Computed values

Hg7Cd8TaTe8Se8 (P1) by r2SCAN+rVV10 -> volumetric mass density 6.78 g/cc, decomposition energy ΔE_d (compound minus competing phases) 139 meV/atom, atomization energy per atom 2.40 eV per atom, DOS(E_F) 0.13 per eV per atom
Heusler Co2TiAl by r2SCAN -> maximum magnetic moment on an individual atom 1.12 μB, magnetisation μ_0M 0.00 T, magnitude of the spin polarisation P at the Fermi energy 0.00 %, magnetic energy difference ΔE = E_other − E_FM (lowest-energy other order) -24 meV per magnetic atom [lab value: ordered moment = 0.35 μB (for Co), saturation moment per atom = 0.185 μB]
La5Sb4S (I4/m, No. 87) by r2SCAN+rVV10 -> surface energy of the most stable facet and termination 0.67 J/m2, WF of the most easily formed facet in its most stable termination 3.40 eV
CaLaIn (P6_3/mmc, No. 194) by r2SCAN -> formation energy from the elements -0.57 eV per atom
normal spinel magnesium gallate, neutral oxygen vacancy (V(O)) by HSE06 -> ΔM_tot per vacancy 0.00 μB
Rh2Cu3 (R-3m, No. 166) by r2SCAN -> volumetric mass density 10.48 g/cc, decomposition energy ΔE_d (compound minus competing phases) 44 meV/atom, atomization energy per atom 4.47 eV per atom, DOS(E_F) 0.82 per eV per atom
Ca2Pt2Si (C2/c, No. 15) by r2SCAN -> net magnetic moment μ 0.00 μB per atom
Rb4Ca3F10 (I4/mmm, No. 139) by r2SCAN+U ΔSCF, scaled to measurement -> estimated position of the lowest-energy 4f–5d absorption of divalent europium 2.98 eV
InGaTe3 (Cc, No. 9) by HSE06 -> calculated smallest direct gap 1.44 eV, calculated E_g (with SOC) 1.22 eV, volumetric mass density 5.43 g/cc, decomposition energy ΔE_d (compound minus competing phases) 3 meV/atom
Ca3NCl3 (I4_132, No. 214) by r2SCAN -> net magnetic moment μ 0.00 μB per atom
K3SbSeS3 (Cmc2_1, No. 36), (010) face by r2SCAN -> E_vac − E_VBM 4.48 eV
η-carbide-type Ti3Cu3O by r2SCAN -> incompressibility 167 GPa
Ti3InB (Pm-3m) by r2SCAN -> formation energy from the elements -0.47 eV per atom
GaSiO3 (C2/c, No. 15) by r2SCAN+rVV10, without spin-orbit coupling, over all directions -> m_e* 1.98 mₑ
Co4Ga3Ge (Im-3m, No. 229), (110) face by r2SCAN -> r2SCAN molecular adsorption energy of N2 -0.57 eV
NiAs-type titanium arsenide by PBEsol -> net magnetic moment μ 0.00 μB per atom
Ag18PdN6Se5O18 (P1, No. 1) by r2SCAN -> average volume per atom 14.7 Å3/atom
ordered Hg0.125Zn0.875O2 (R-3, No. 148) by r2SCANh -> net magnetic moment μ 0.00 μB per atom
Sr2OTe (P4/nmm, No. 129) by r2SCAN+rVV10 -> calculated bandgap energy 2.31 eV
Gd3Y13O24 (P1, No. 1) by r2SCAN (remark: the magnetic order is undecided) -> maximum magnetic moment on an individual atom 6.85 μB, magnetisation μ_0M 0.14 T, magnetic energy difference ΔE = E_other − E_FM (lowest-energy other order) -2 meV per magnetic atom
Hf2TiO6 (P42/mnm) by HSE06 -> average volume per atom 11.8 Å3/atom
NiSeO4 (Cmcm) by r2SCAN+U -> shear modulus of elasticity 49 GPa, E-modulus 124 GPa
CaCN2 (R-3m) by HSE06 with spin-orbit coupling where it matters, at 300 K -> electron density-of-states effective mass (HSE06) 0.62 mₑ
MgZrN2 (R-3m, No. 166) by HSE06 -> calculated smallest direct gap 3.18 eV
Hf5Si4 (P4_12_12, No. 92) by PBEsol -> calculated bandgap energy 0.00 eV
β-NaFeO2-type cadmium germanium nitride by G₀W₀@r2SCAN (with r2SCAN's spin-orbit coupling added) -> calculated direct QP gap (G₀W₀+SOC) 2.29 eV, calculated E_g,dir − E_g (G0W0+SOC) 0.03 eV
Nb2IrS7 (C2/m, No. 12) by r2SCAN+D4 -> formation energy from the elements -0.91 eV per atom
Sc4As3Te (Cmmm, No. 65) by r2SCAN+rVV10 -> volumetric mass density 5.15 g/cc, decomposition energy ΔE_d (compound minus competing phases) 36 meV/atom, atomization energy per atom 5.13 eV per atom, DOS(E_F) 0.26 per eV per atom
cubic antiperovskite Mg3AsN by r2SCAN+rVV10 -> volumetric mass density 3.64 g/cc, decomposition energy ΔE_d (compound minus competing phases) -49 meV/atom, atomization energy per atom 3.58 eV per atom
BaCdCl4 (I4_1/a, No. 88) by r2SCAN+rVV10 -> shear modulus of elasticity 8 GPa, E-modulus 22 GPa
HfRhGe (Pnma, No. 62) by r2SCAN -> incompressibility 188 GPa
Mg3(BO3)2 (Pnnm) by HSE06 -> calculated smallest direct gap 7.62 eV